Calculated properties

| compound | symmetry | functional | result | experiment |
|---|---|---|---|---|
| CsLuZnSe3 | Cmcm | HSE06 | computed E_g^dir 3.17 eV | - |
| Sr2RhH5 | I4mm | HSE06 | computed E_g^dir 1.30 eV | - |
| chalcopyrite NaPN2 | - | HSE06 | computed E_g^dir 6.32 eV | - |
| AuInP2 | C2221 | r2SCAN | computed E_g^dir 2.08 eV | - |
| La2PdH3O2 | C2/m | HSE06 | computed E_g^dir 0.66 eV | - |
| LiLaSiS4 | Ama2 | HSE06 | computed E_g^dir 3.56 eV | band gap 3.71 eV |
| BeO | Fm-3m | HSE06 | computed E_g^dir 10.64 eV | BeO (bromellite, P63mc): band gap 10.2 eV |
| K2HgPdF6 | Fm-3m | HSE06 | computed E_g^dir 2.71 eV; theoretical density 4.80 g/cm3 | - |